DFT results

PET-MAD-S 1.6 (machine-learned potential) predicts that ordered Mg0.5Zn0.5Te in R3m, no. 160 has an isotropic shear modulus μ (Hill approximation) of 17.38 GPa, a Hill-averaged Young's modulus of 45.52 GPa, a C11 of 67.14 GPa, a C12 of 26.82 GPa, a C13 of 23.90 GPa and a C33 of 75.25 GPa. MEAM (force field) predicts that MnCoNi6 in Pmm2 has an isotropic shear modulus μ (Hill approximation) of 82.93 GPa and a Hill-averaged Young's modulus of 216.8 GPa. PBE gives CsRbZrCl6 in F-43m an isotropic shear modulus μ (Hill approximation) of 4.45 GPa, a Hill-averaged Young's modulus of 11.47 GPa, a C11 of 13.90 GPa, a C12 of 6.54 GPa and a C44 of 5.06 GPa. PBEsol predicts that CsBr (cesium bromide) in Pm-3m, no. 221 (lattice parameters set to TlBr values) has an isotropic shear modulus μ (Hill approximation) of 23.03 GPa, a Hill-averaged Young's modulus of 60.00 GPa, a C11 of 68.08 GPa, a C12 of 41.98 GPa and a C44 of 33.68 GPa. Measurements on unstrained CsBr (cubic, Pm-3m) find a shear modulus of 8.8 GPa (293 K, polycrystal average from single-crystal data) and a Young's modulus of 23 GPa (293 K, polycrystal average from single-crystal data). SevenNet-0 (machine-learned potential) gives L12 Pd3Fe an isotropic shear modulus μ (Hill approximation) of 47.70 GPa, a Hill-averaged Young's modulus of 130.1 GPa, a C11 of 191.7 GPa, a C12 of 143.7 GPa, a C44 of 75.32 GPa and an isotropic Poisson ratio (VRH) of 0.364. As measured, it has a C11 of 206 GPa (L12 ordered (Cu3Au type), 80 K) and a C44 of 90 GPa (L12 ordered (Cu3Au type), 80 K). PET-OMat-S+D3(BJ) (machine-learned potential) predicts that ordered Se1.5S5.5As in P-1, no. 2 has an isotropic shear modulus μ (Hill approximation) of 12.05 GPa, a Hill-averaged Young's modulus of 30.61 GPa and an isotropic Poisson ratio (VRH) of 0.271. EAM (force field) predicts that CoPd2Ni in Cm, no. 8 has an isotropic shear modulus μ (Hill approximation) of 51.71 GPa, a Hill-averaged Young's modulus of 141.1 GPa, an isotropic Poisson ratio (VRH) of 0.364, a vL (polycrystal) of 4.817 km/s, a transverse sound velocity vt of the polycrystalline aggregate of 2.226 km/s and a Debye temperature (elastic) of 316.3 K. Stillinger-Weber (force field) gives ordered CdS0.5Se0.5 in P-4m2, no. 115 an isotropic shear modulus μ (Hill approximation) of 35.94 GPa, a Hill-averaged Young's modulus of 89.14 GPa, a C11 of 107.6 GPa, a C12 of 26.47 GPa, a C13 of 37.36 GPa and a C33 of 96.96 GPa. MACE-MPA-0 (machine-learned potential) predicts that zinc-blende boron phosphide in F-43m, no. 216 has an isotropic shear modulus μ (Hill approximation) of 94.77 GPa, a Hill-averaged Young's modulus of 234.7 GPa, a C11 of 213.5 GPa, a C12 of 117.5 GPa, a C44 of 149.0 GPa and an isotropic Poisson ratio (VRH) of 0.238. Experiment gives it a shear modulus of 136 GPa, a Young's modulus of 324 GPa, a C11 of 315 GPa (zincblende), a C12 of 100 GPa (zincblende, 298 K, Brillouin scattering), a C44 of 160 GPa (zincblende, 298 K, Brillouin scattering) and a Poisson's ratio of 0.19. MACE-MPA-0 (machine-learned potential) predicts that Li8IrO6 in P63cm, no. 185 has an isotropic shear modulus μ (Hill approximation) of 29.89 GPa, a Hill-averaged Young's modulus of 77.81 GPa, a C11 of 114.5 GPa, a C12 of 48.04 GPa, a C13 of 48.98 GPa and a C33 of 77.71 GPa. MACE-MPA-0 (machine-learned potential) gives Pt4Ni4Ge3Ti5 in Pm an isotropic shear modulus μ (Hill approximation) of 37.51 GPa, a Hill-averaged Young's modulus of 103.3 GPa, an isotropic Poisson ratio (VRH) of 0.378, a vL (polycrystal) of 4.273 km/s, a transverse sound velocity vt of the polycrystalline aggregate of 1.894 km/s and a Debye temperature (elastic) of 260.3 K. r²SCAN predicts that YCd4AsO4 in P4/mmm, no. 123 has an isotropic shear modulus μ (Hill approximation) of 38.30 GPa, a Hill-averaged Young's modulus of 101.4 GPa, a C11 of 162.6 GPa, a C12 of 93.34 GPa and a C13 of 54.39 GPa. GFN1-xTB (tight binding) predicts that GaAs (gallium arsenide) in P63mc, no. 186 (lattice parameters set to InAs values) has an isotropic shear modulus μ (Hill approximation) of 22.94 GPa, a Hill-averaged Young's modulus of 53.01 GPa, a C11 of 58.08 GPa, a C12 of 12.02 GPa, a C13 of 6.96 GPa and a C33 of 62.60 GPa. Measurements on unstrained GaAs (F-43m) find a shear modulus of 46.6 GPa and a Young's modulus of 117 GPa. rev-vdW-DF2 gives 2H-molybdenum disulphide (at 1 gigapascals) an isotropic shear modulus μ (Hill approximation) of 45.63 GPa, a Hill-averaged Young's modulus of 111.5 GPa, a C11 of 232.2 GPa, a C12 of 59.12 GPa and a C13 of 15.58 GPa. In the lab, MoS2 (P63/mmc) at ambient pressure shows a Young's modulus of 330 GPa (suspended thin sheets, average), a C11 of 238 GPa (from neutron phonon dispersion) and a C13 of 23 GPa. MACE-MPA-0 (machine-learned potential) gives Fe (iron) in Fm-3m, no. 225 an isotropic shear modulus μ (Hill approximation) of 75.69 GPa, a Hill-averaged Young's modulus of 162.8 GPa, a C11 of 114.3 GPa, a C12 of 38.62 GPa, a C44 of 120.1 GPa and an isotropic Poisson ratio (VRH) of 0.075. As measured, Fe (Im-3m) has a shear modulus of 82 GPa (polycrystal, electrolytic) and a Poisson's ratio of 0.28 (welded). As measured, Fe (bcc, Im-3m) has a Young's modulus of 200 GPa (298 K). SevenNet-l3i5 (machine-learned potential) predicts that Nb5P6 in P63/mcm, no. 193 has an isotropic shear modulus μ (Hill approximation) of 50.51 GPa, a Hill-averaged Young's modulus of 130.8 GPa, a C11 of 178.9 GPa, a C12 of 89.72 GPa, a C13 of 80.52 GPa and a C33 of 122.3 GPa. PBEsol gives Cd2HgSeTe2 in I-4m2, no. 119 (remark: doubtful) an isotropic shear modulus μ (Hill approximation) of 13.07 GPa, a Hill-averaged Young's modulus of 35.74 GPa, a C11 of 65.96 GPa, a C12 of 31.21 GPa, a C13 of 38.89 GPa and a C33 of 53.77 GPa. PBEsol gives SrZnO2 (strontium zinc oxide) in P4/mmm, no. 123 an isotropic shear modulus μ (Hill approximation) of 63.86 GPa, a Hill-averaged Young's modulus of 161.8 GPa, a C11 of 191.8 GPa, a C12 of 85.51 GPa, a C13 of 63.46 GPa and a C33 of 233.0 GPa. PET-MAD-S 1.6 (machine-learned potential) predicts that BaCd2Sb2 in P-3m1, no. 164 (lattice parameters set to BaCd2As2 values) has an isotropic shear modulus μ (Hill approximation) of 19.83 GPa, a Hill-averaged Young's modulus of 54.87 GPa, a C11 of 124.0 GPa, a C12 of 62.85 GPa, a C13 of 59.35 GPa and a C33 of 101.1 GPa. PET-OMat-S (machine-learned potential) gives vacancy-ordered double perovskite cesium tin(IV) chloride an isotropic shear modulus μ (Hill approximation) of 4.36 GPa, a Hill-averaged Young's modulus of 11.09 GPa, a C11 of 12.80 GPa, a C12 of 5.84 GPa, a C44 of 5.06 GPa and an isotropic Poisson ratio (VRH) of 0.273. PET-OMat-S (machine-learned potential) gives Hf3CN2 in Immm an isotropic shear modulus μ (Hill approximation) of 158.4 GPa, a Hill-averaged Young's modulus of 391.8 GPa, an isotropic Poisson ratio (VRH) of 0.236, a vL (polycrystal) of 5.873 km/s, a transverse sound velocity vt of the polycrystalline aggregate of 3.451 km/s and a Debye temperature (elastic) of 497.8 K. PET-OMAD-S (machine-learned potential) predicts that VTiCN in P4/mmm, no. 123 has an isotropic shear modulus μ (Hill approximation) of 164.8 GPa, a Hill-averaged Young's modulus of 411.4 GPa, a C11 of 471.2 GPa, a C12 of 201.3 GPa, a C13 of 120.9 GPa and a C33 of 621.6 GPa. SevenNet-l3i5 (machine-learned potential) predicts that ordered Cd0.25Zn0.75O in Cm, no. 8 has an isotropic shear modulus μ (Hill approximation) of 30.79 GPa, a Hill-averaged Young's modulus of 85.02 GPa, an isotropic Poisson ratio (VRH) of 0.381, a vL (polycrystal) of 5.283 km/s, a transverse sound velocity vt of the polycrystalline aggregate of 2.318 km/s and a Debye temperature (elastic) of 327.3 K. SevenNet-0 (machine-learned potential) predicts that PbGeSi2O8 in C2, no. 5 has an isotropic shear modulus μ (Hill approximation) of 15.74 GPa, a Hill-averaged Young's modulus of 34.09 GPa, an isotropic Poisson ratio (VRH) of 0.083, a vL (polycrystal) of 2.945 km/s, a transverse sound velocity vt of the polycrystalline aggregate of 1.986 km/s and a Debye temperature (elastic) of 255.6 K. SevenNet-0+D3(BJ) (machine-learned potential) gives TiBiO3 in R-3, no. 148 (remark: doubtful: it relaxed to a cell whose proportions differ from the given one's by over 8%) an isotropic shear modulus μ (Hill approximation) of 16.84 GPa, a Hill-averaged Young's modulus of 45.15 GPa, a C11 of 144.6 GPa, a C12 of 86.89 GPa, a C13 of 13.41 GPa and a C33 of 37.20 GPa. GFN1-xTB (tight binding) predicts that SiSn in P-3m1 has an isotropic shear modulus μ (Hill approximation) of 16.49 GPa, a Hill-averaged Young's modulus of 45.03 GPa, a C11 of 74.67 GPa, a C12 of 39.38 GPa, a C13 of 41.24 GPa and a C33 of 120.0 GPa. SevenNet-0 (machine-learned potential) predicts that MnCuCoNi5 in Pmmm, no. 47 has an isotropic shear modulus μ (Hill approximation) of 50.53 GPa, a Hill-averaged Young's modulus of 136.1 GPa, an isotropic Poisson ratio (VRH) of 0.347, a vL (polycrystal) of 4.950 km/s, a transverse sound velocity vt of the polycrystalline aggregate of 2.395 km/s and a Debye temperature (elastic) of 359.3 K. PET-OMat-S (machine-learned potential) gives Na2HfVO4 in P4/mmm, no. 123 an isotropic shear modulus μ (Hill approximation) of 91.88 GPa, a Hill-averaged Young's modulus of 229.2 GPa, a C11 of 306.5 GPa, a C12 of 65.56 GPa, a C13 of 46.19 GPa and a C33 of 444.5 GPa. PET-OMat-S (machine-learned potential) gives RuPd2Co3Si3 in Amm2, no. 38 an isotropic shear modulus μ (Hill approximation) of 77.25 GPa, a Hill-averaged Young's modulus of 205.4 GPa, an isotropic Poisson ratio (VRH) of 0.330, a vL (polycrystal) of 5.984 km/s, a transverse sound velocity vt of the polycrystalline aggregate of 3.018 km/s and a Debye temperature (elastic) of 434.0 K. PET-OMat-S (machine-learned potential) predicts that Ag in Fm-3m has an isotropic shear modulus μ (Hill approximation) of 21.85 GPa, a Hill-averaged Young's modulus of 60.52 GPa, a C11 of 102.5 GPa, a C12 of 79.89 GPa and a C44 of 33.95 GPa. In the lab, it shows a shear modulus of 30 GPa (fcc), a Young's modulus of 83 GPa (fcc), a C11 of 124 GPa (single crystal, 300 K), a C12 of 93.7 GPa (single crystal, 300 K, adiabatic) and a C44 of 46.12 GPa (300 K, adiabatic). SevenNet-l3i5+D3(BJ) (machine-learned potential) predicts that Na2SbNbO6 in R-3, no. 148 has an isotropic shear modulus μ (Hill approximation) of 59.82 GPa, a Hill-averaged Young's modulus of 157.8 GPa, an isotropic Poisson ratio (VRH) of 0.319, a vL (polycrystal) of 6.713 km/s, a transverse sound velocity vt of the polycrystalline aggregate of 3.463 km/s and a Debye temperature (elastic) of 506.0 K. rigid-ion Morse (force field) gives Ca2TiSnO6 in P4/mmm, no. 123 an isotropic shear modulus μ (Hill approximation) of 99.32 GPa, a Hill-averaged Young's modulus of 248.6 GPa, a C11 of 301.7 GPa, a C12 of 96.33 GPa, a C13 of 98.90 GPa and a C33 of 308.7 GPa.